DFT results

With HISS, we obtain for Hf10MoGe5 (Pm) (middle pair) a N(E) within ~0.4 eV of E$_F$ of 0.465 states/eV per atom.
Calculations on a Ru$_\text{Co}$ center in NbCoCuIn (F$\bar{4}$3m) (substituted fraction x = 1/8) with r2SCAN yield a substitutional energy of -0.23 eV.
Calculations on a two-dimensional (2D) nanosheet of ZrWMoS$_6$ (Cm) (thickness 1 layer) with r2SCAN+rVV10 yield an IP of 6.34 eV.
Calculations on the KHg$_2$AlS$_4$ (1 0 0) surface (I222) (12.8 Å slab) with r2SCAN+D3(BJ)-ATM yield a surface energy γ of 0.60 J/m2.
With GAM, we obtain for AgAu$_5$Zn$_3$Ga$_6$ (P31m) (middle dopant pair) a N(E) within ~0.4 eV of E$_F$ of 0.369 states/eV per atom.
With PET-MAD-S 1.6 (machine-learned potential), we obtain for a Ge$_\text{Al}$ center in RuCuAl$_2$ (Fm$\bar{3}$m) (substituted fraction x = 1/16) a substitutional energy of 1.29 eV.
Calculations on O substituting for N in Zr3InN (Cmcm) (1 in 6) with PBEsol yield a substitutional energy of -1.41 eV.
Calculations on Sr3Sn2GeF18 (Immm) with WC (remark: doubtful: it includes the strain energy of another functional's geometry) yield a mixing energy relative to SrSnF$_6$ and SrGeF$_6$ in the Fm$\bar{3}$m structure of 3.041 meV per atom.
With optPBE-vdW, we obtain for a two-dimensional (2D) nanosheet of TaMoTe$_4$ a N(E) within ~0.4 eV of E$_F$ of 0.450 states/eV per atom.
With r2SCAN+rVV10, we obtain for the (010) surface of Nb2Ni2GeSi (Pmc21) (21.3 Å film) a surface energy γ of 2.76 J/m2.
Calculations on the (010) surface of Na2HgF4 (C2/m) (8.5 Å film) with r2SCAN yield a calculated minimum direct band gap of 2.558 eV.
With PBEsol, we obtain for a P$_\text{S}$ center in HfS$_2$ (I4$_1$/amd) (substituted fraction x = 1/16) a calculated E$_{LUMO}$ − E$_{HOMO}$ of 0.000 eV.
With r2SCAN, we obtain for a Si$_\text{C}$ center (next to 6 V) in Ta$_2$Nb$_2$V$_3$C$_7$ (R$\bar{3}$m) (14.3% Si-doped) a lattice parameter a of 3.081 Å, a unit-cell edge length c of 56.76 Å, a mean distance between the dopant and its 6 nearest neighbours of 2.703 Å and a per-atom volume change ΔV/V$_0$ of 8.364 %.
Calculations on a Se$_\text{I}$ center in Cs$_2$TaI$_6$ (Fm$\bar{3}$m) (substituted fraction x = 1/24) with OFR2 yield a N(E) within ~0.4 eV of E$_F$ of 0.674 states/eV per atom.
With BEEF-vdW, we obtain for a slab model of the (001) surface of MnAl$_2$Ge (about 8 Å thick, orientation given in the ordered crystal's axes, with gallium in place of the outermost aluminum) a net spin moment of 0.58 μB/atom.
With r2SCAN, we obtain for a Ru$_\text{Ni}$ center in Ni$_2$In$_3$ (P$\bar{3}$m1) (substituted fraction x = 1/12) (remark: doubtful) a substitutional energy of 0.44 eV.
Calculations on Zn substituting for Ga in YPd3Ga4 (P4/mmm) (1 in 16) with HSE06 yield a N(E) within ~0.4 eV of E$_F$ of 0.399 states/eV per atom.
With TPSS, we obtain for BaMgY$_2$O$_5$ (Immm) an effective mass of electrons of 0.70 m_0.
With r2SCAN, we obtain for the Mg$_2$Cd$_3$Te$_5$ (1 0 0) surface (C2) (20.4 Å slab) a CBM depth below vacuum of 4.13 eV.
With r2SCAN+rVV10, we obtain for a neutral Vac$_\text{Cu}$ center in Y$_2$MnCuC (P4/mmm) (30-atom supercell) (remark: not the ground state) a N(E) within ~0.4 eV of E$_F$ of 0.564 states/eV per atom, a spin polarisation near the Fermi level of -16.90 %, a total spin moment per cell of 16.22 μ_B and a largest local magnetic moment (spin contribution) of 3.073 μ_B.
With PET-MAD-S 1.6 (machine-learned potential), we obtain for the Sc$_5$Se$_4$S (0 1 0) surface (Immm) (5.3 Å slab) a surface energy γ of 0.39 J/m2.
With r2SCAN+D3(BJ), we obtain for Hf4ZrS8Te2 (P3m1) a N(E) within ~0.4 eV of E$_F$ of 0.211 states/eV per atom.
Calculations on V$_2$RhPd$_2$ (I4/mmm) with PET-OMat-S (machine-learned potential) yield a formation enthalpy of -0.32 eV atom⁻¹.
Calculations on ZnGeN$_2$ (I$\bar{4}$2d) with GLLB-SC yield a hole effective mass (harmonic mean over directions) of 0.467 m_0.
Experiment gives BaMnO3 (P63/mmc) an ordered moment of 1.31 μB (for Mn, 1.7 K, neutron powder diffraction). Calculations on BaMnO$_3$ (R3m) with DD-RSH-CAM yield a calculated maximum gap around the Fermi energy of 4.136 eV, a calculated E$_{LUMO}$ − E$_{HOMO}$ of 4.136 eV and a largest local magnetic moment (spin contribution) of 3.019 μ_B.
With r2SCAN+D3(BJ)-ATM, we obtain for a neutral Vac$_\text{B}$ center in LiSr$_4$B$_3$N$_6$ (Im$\bar{3}$m) (28-atom supercell) a calculated maximum gap around the Fermi energy of 1.298 eV and a calculated E$_{LUMO}$ − E$_{HOMO}$ of 0.853 eV.
Calculations on ZrGe2N4 (I-42d) with r2SCAN yield a hole effective mass (harmonic mean over directions) of 0.824 m_0.
With LDA, we obtain for the BaZrIr (1 0 0) surface (P4/nmm) (14.0 Å slab) a vacuum work function of 2.93 eV.
With PBEsol, we obtain for a Mg$_\text{Ca}$ center in CaAu$_2$Al (R$\bar{3}$m) (substituted fraction x = 1/8) a N(E) within ~0.4 eV of E$_F$ of 0.432 states/eV per atom.
Calculations on an Ir$_\text{Nb}$ center (site 1 of 2) in triclinic BiNbO$_4$ (substituted fraction x = 1/4) with r2SCAN+D3(BJ) yield a total spin moment per cell of 2 μ_B and a largest local magnetic moment (spin contribution) of 0.799 μ_B.
Calculations on the (100) surface of V9Ir (C2/m) (12.0 Å film) with PET-OMAD-S (machine-learned potential) yield a surface energy γ of 3.25 J/m2.
With r2SCAN, we obtain for the B$_4$P$_3$As (11$\bar{2}$0) surface (P3m1) (4.8 Å slab) a surface energy γ of 1.68 J/m2.